DFT results

compound, space group, system, observed, functional, result
CsNaS, P4/nmm, -, volume 30.43 Å³/atom (diffraction), PET-MAD-S 1.6 (machine-learned potential), cell volume per atom 30 Å³/atom
PtAg2Au2, P2/m, "superlattice, 1/1 stacking", -, GGA-PBEsol, calculated density 16.40 g/cc; average nearest-neighbor distance ⟨dNN⟩ 2.820 Å; lattice parameter a 4.923 Å; b 2.820 Å; unit-cell edge length c 11.87 Å; lattice parameter β (conventional cell) 98.55 degrees
PtS2, -, nanosheet, -, LDA, electron affinity 4.8 eV
SnSTe, -, "sheet, two layers, parallel, Te over Te", -, r2SCAN+D3(BJ), density of states within about 0.2 eV of the Fermi energy 0.238 states/eV per atom; bilayer E_bind per unit area 0.308 J/m²
HfTiSi2C4, P3m1, "superlattice, 2/2 stacking", -, GGA-PBEsol, cell volume per atom 12 Å³/atom
Al2PAs, R3m, -, -, GGA-PBEsol, "elastic constant C33 153.2 GPa; elastic constant C44 37.45 GPa; Poisson's ratio (Voigt–Reuss–Hill average) 0.272; theoretical Vickers hardness (Hv, empirical model) 6.423 GPa; aggregate compressional wave velocity VP 6.654 km/s; polycrystalline transverse sound velocity 3.722 km/s"
VAsBr, -, "nanosheet, 2L, θ = 180°, As atop V", -, LDA, calculated bandgap 0.0 eV
FeMnB2, Pmn21, -, -, PET-OMat-S (machine-learned potential), formation energy per atom -0.4 eV/atom